PET-OMat-S (machine-learned potential) run on In5As3SO2 (Pmm2), +0.8% uniaxial strain along [100] (remark: without LO-TO splitting) finished: top zone-centre optical mode = 469 cm^-1
OFR2 run on RuCoGaGe (F-43m) finished: near-Fermi-level density of states (DOS, window half-width ≈ 0.2 eV) = 0.449 states/eV per atom, average Fermi velocity = 2.945 10⁵ m/s
EV93 run on MgSnBr6 (R-3), -3% biaxial strain parallel to (0001) finished: ε∞ (isotropic average) = 4.524, mean long-wavelength refractive index = 2.127
HSE12 run on NbF2Cl2 (P2/c), at 4.5 GPa finished: calculated band gap = 0.00 eV
HSE06 hybrid DFT run on SrNiCu2 (R3m) finished: ΔEf = -0.02 eV per atom
rVV10 run on Y2SiBr2 (R-3m) (remark: without LO-TO splitting) finished: top zone-centre optical mode = 323 cm^-1
r2SCAN+D4 run on SrZn2GaSi (I4mm), +2.4% uniaxial strain parallel to [100] finished: cell volume per atom = 19.5 Å³/atom
DFT-LDA run on Ta2NbAsP2 (Amm2), -1% uniaxial strain parallel to [001] finished: near-Fermi-level density of states (DOS, window half-width ≈ 0.2 eV) = 0.170 states/eV per atom, strain energy per atom = 1.095 meV atom⁻¹, σ (uniaxial, tension positive) = -2.175 GPa
PET-MAD-S 1.6 (machine-learned potential) run on CsO (cesium peroxide) (Cmce), +2.25% uniaxial strain parallel to [010] finished: cell volume per atom = 26.5 Å³/atom [measured: unstrained CsO (Immm): volume = 26.11 Å³/atom (diffraction)]
r2SCAN meta-GGA run on CsAgCdO2 (C2/m) finished: effective mass of electrons = 0.42 m_0
r2SCAN meta-GGA run on NaCP (Cc) finished: average nearest-neighbor distance at the 3-coordinate Na site = 2.663 Å
MACE-MPA-0 (machine-learned potential) run on NaBi2 (Fd-3m) finished: minimum optical phonon frequency ω_min at the Γ point (imaginary modes negative) = -27.81 cm^-1
PET-OMat-S (machine-learned potential) run on Ba4P2IBr (P2/m) finished: ΔEf = -1.56 eV per atom
SOGGA11 run on Ba2SrW2O9 (R-3m) finished: ε∞ (isotropic average) = 4.579, mean long-wavelength refractive index = 2.140, birefringence n∥ − n⊥ relative to the optic axis = -0.139
DFT (PBEsol) run on TiMo3Si2C6 (P3m1), -0.75% uniaxial strain parallel to [0001] (remark: without LO-TO splitting) finished: top zone-centre optical mode = 763 cm^-1
TASK run on BeCd4S5 (I-4m2) finished: effective mass of electrons = 0.25 m_0
N12 run on Mg2HgZnTe4 (Pmm2), constrained to the Cd2HgZnTe4 lattice (remark: without LO-TO splitting) finished: top zone-centre optical mode = 247 cm^-1
r2SCAN meta-GGA run on Mg3La3Zn2Al (P-62m) finished: density = 4.644 g/cm3, nearest-neighbor distance averaged over all atoms = 3.042 Å, lattice parameter along the a axis = 7.535 Å, length of lattice vector c = 4.707 Å, average nearest-neighbor distance at the 11-coordinate La site = 3.435 Å
r2SCAN meta-GGA run on YIn2SbTe6 (Pm) finished: hole effective mass (harmonic mean over directions) = 0.352 m_0
optB88-vdW run on B1 indium(III) nitride, +3% strain along [110], no Poisson relaxation finished: minimum optical phonon frequency ω_min at the Γ point (imaginary modes negative) = 197.4 cm^-1
r2SCAN meta-GGA run on ordered Ge0.5Si0.5O2 (Cc) finished: εs = 4.4
r2SCAN meta-GGA run on Rb2AgTlI4 (P2/m) (remark: without LO-TO splitting) finished: top zone-centre optical mode = 102 cm^-1
DFT (PBEsol) run on Cu2HgI4 (P-42m) finished: cell volume per atom = 32.1 Å³/atom [measured: volume = 32.40 Å³/atom (diffraction)]
r2SCAN meta-GGA run on CuIn2PS2 (I-4m2) (remark: doubtful: the gap is so narrow that the bands may be inverted) finished: effective mass of electrons = 0.06 m_0